Simulation summary

With r2SCAN, we obtain for cubic perovskite MgCsF3 a net magnetic moment μ of 0.00 μB/atom.

With r2SCAN, we obtain for K3BaNb2Mo2O12 in Fdd2 a net magnetic moment μ of 0.00 μB/atom.

With r2SCAN+rVV10, we obtain for Al2TiS4 (aluminum titanium sulfide) in R3m (remark: the magnetic order is undecided) a net magnetic moment μ of 0.17 μB/atom.

With r2SCAN, we obtain for T2-Al2MgC2 in P-3m1 a net magnetic moment μ of 0.00 μB/atom.

With HSE06, we obtain for BeNiAlO4 (beryllium nickel aluminum oxide) in P2_1/c a net magnetic moment μ of 0.00 μB/atom.

With r2SCAN+rVV10, we obtain for CeScCdH7 (cerium scandium cadmium hydride) in P4/nmm (remark: the magnetic order is undecided) a net magnetic moment μ of 0.00 μB/atom.

Calculations on Nb4O5 in Cmmm with r2SCAN yield a net magnetic moment μ of 0.00 μB/atom.

Calculations on PNO5 in P-1 with r2SCAN+rVV10 (remark: the magnetic order is undecided) yield a net magnetic moment μ of 0.07 μB/atom.

With r2SCAN, we obtain for MnFe3B2 (manganese iron boride) in Pmmn a net magnetic moment μ of 1.58 μB/atom.

Calculations on BaLa5Ga3 intermetallic in P6_3/mcm with r2SCAN yield a net magnetic moment μ of 0.00 μB/atom.

With r2SCAN, we obtain for Sr5Sn2Ge (strontium tin germanide) in Pbcm a net magnetic moment μ of 0.00 μB/atom.

In experiments on MnGe (cubic B20 (FeSi type), P213), the saturation moment per atom is 1 μB (ceramic, high-field magnetisation). Calculations on MnGe (manganese germanide) in P4/mmm with r2SCAN yield a net magnetic moment μ of 0.00 μB/atom.